C (space group Ia-3) | GGA-PBEsol | atomic volume: 5 Å³/atom [measured: C (Fd-3m): volume = 5.67 Å³/atom (293 K, diffraction)]
rhombohedral Pb4SnS2Te3 (space group R-3m) | MACE-MPA-0 (machine-learned potential) | atomic volume: 31 Å³/atom
orthorhombic BaSrSi4 (space group C2221) | GGA-PBE | atomic volume: 25 Å³/atom
monoclinic ZrInC2 (space group P2/m) | PET-OMAD-S (machine-learned potential) | atomic volume: 13 Å³/atom
monoclinic Mg3ZnSi4O12 (space group C2) | rigid-ion Morse (force field) | atomic volume: 11 Å³/atom
cubic Zr4CN3 (space group Pm-3m) | GGA-PBEsol | atomic volume: 12 Å³/atom
rhombohedral Sb3As5 (space group R3m) | GGA-PBE | atomic volume: 26 Å³/atom
SnPb3 (space group Cm) | LDA | atomic volume: 36 Å³/atom
LuAu2In (space group Fm-3m) | GGA-PBEsol | atomic volume: 20 Å³/atom [measured: volume = 19.84 Å³/atom (diffraction)]
AlInGa6P2As6 (space group Cm) | PET-OMat-S (machine-learned potential) | atomic volume: 24 Å³/atom
tetragonal Ru2PtNi (space group P4mm) | GGA-PBE | atomic volume: 14 Å³/atom
monoclinic Bi4AsSe4Br (space group C2/m) | PET-OMat-S+D3(BJ) (machine-learned potential) | atomic volume: 29 Å³/atom